{"formula": "LiOH", "sg": "P213", "xc": "r2SCAN+rVV10", "volume per atom [A^3/atom]": 8.1, "experimental value": "LiOH (P4/nmm): volume 9.08 Å³/atom (diffraction)"}